DFT results

Ge13C (I-4m2, #119), +2% biaxial strain in the (001) plane; r2SCAN+SOC; density of states within about 0.4 eV of the Fermi level: 0.085 states/eV per atom
Sr2AgO4 (strontium silver oxide) (I4/mmm, #139); DFT (PBEsol); energy of formation: -1.68 eV/atom
Ga3NSb2 (I-4m2, #119); HSEsol; density of states within about 0.2 eV of the Fermi level: 0.143 states/eV per atom
KNaS (potassium sodium sulfide) (P63/mmc, #194); DFT (PBEsol); mean electronic relative permittivity: 3.736; long-wavelength refractive index (mean over directions): 1.933; birefringence (extraordinary less ordinary index): 0.057
Ir2CuAgAl4 intermetallic (C222, #21); r2SCAN-L; density of states within about 0.2 eV of the Fermi level: 0.084 states/eV per atom
V4CrMo5 intermetallic (Amm2, #38); r2SCAN+rVV10; energy of formation: -0.08 eV/atom
TaPt2S3Te2Se (Cm, #8); HSE06+D3(BJ); volume: 20.1 Å³/atom
Sr2Ag3In intermetallic (Cm, #8); HSEsol+SOC; volume: 26.1 Å³/atom
ordered ZnSe0.5Te0.5 (P3m1, #156); DFT (r2SCAN); volume: 25.6 Å³/atom
PbMg4SeTe4 (I4/mmm, #139); DFT-LDA; mean electron mass: 0.25 m_e
PtNiCuAl3 (P3m1), +2.4% uniaxial strain along [1-100], other dimensions held; DFT (PBEsol); calculated band gap: 0.00 eV
τ-MnAl (P4/mmm, #123), +1% uniaxial strain along [100], other dimensions held; hybrid DFT (HSE06) (remark: doubtful); energy relative to the unstrained cell: 0.958 meV/atom; uniaxial stress, positive in tension: 1.961 GPa
hexagonal GeO2; SG4; volume: 13.8 Å³/atom; vs experiment: volume 13.54 Å³/atom (298 K, diffraction)
bcc Au; DFT (r2SCAN); density of states within about 0.4 eV of the Fermi level: 0.266 states/eV per atom
BaMg2Bi2 intermetallic (I4/mmm, #139); MVS; mean electron mass: 0.39 m_e
TiGeO4 (P-421m, #113); hybrid DFT (HSE06); calculated band gap: 3.26 eV
AgCuIn2Se4 (silver copper indium selenide) (I-42m, #121); PET-OMat-S (machine-learned potential); lowest optical phonon at the zone centre (negative if imaginary): 34.96 cm⁻¹; mean lattice thermal conductivity at 300 K: 2.087 W/(m K); lattice thermal conductivity across the c axis at 300 K: 2.227 W/(m K); lattice thermal conductivity along the c axis at 300 K: 1.807 W/(m K); mean lattice thermal conductivity at 300 K with a single isotope of each element: 2.096 W/(m K)
MgCu5 intermetallic (P-62m, #189); TM; density of states within about 0.2 eV of the Fermi level: 0.300 states/eV per atom
cubic perovskite BaMoO3 (Pm-3m), +1% uniaxial strain along [001]; DFT (r2SCAN); density: 7.070 g/cm³; mean distance to the nearest neighbour: 2.184 Å; shortest distance from Ba to its first shell of neighbours: 2.846 Å; longest distance from Ba to its first shell of neighbours: 2.865 Å; mean transverse strain: -0.353 %; vs experiment: unstrained BaMoO3 (perovskite type, Pm-3m): density 7.079 g/cm³ (X-ray cell volume)
LiO (lithium oxide) (P-6m2, #187); hybrid DFT (HSE06); lattice constant a: 3.101 Å; lattice constant c: 3.941 Å; density: 2.322 g/cm³; mean distance to the nearest neighbour: 1.774 Å; vs experiment: LiO (hexagonal, P63/mmc): density 2.31 g/cm³ (298 K)
Ge3S2Se3Te (P3m1, #156); HSE12s+SOC; calculated band gap: 0.00 eV
Rh2CuAl2 intermetallic (P3m1, #156); DFT (r2SCAN); resistivity from phonons at 300 K (in the basal plane): 19.42 μΩ cm; resistivity from phonons at 300 K (along c): 38.11 μΩ cm; electron-phonon coupling constant λ: 0.374; electrons' mean free path at 300 K: 7.132 nm
Ga3P2Sb (P-4m2, #115); DFT (PBEsol); volume: 22.7 Å³/atom
Mg3CdTe4 (P-43m), -1% uniaxial strain along [111]; DFT (PBEsol) (remark: without LO-TO splitting); top optical phonon: 269 cm-1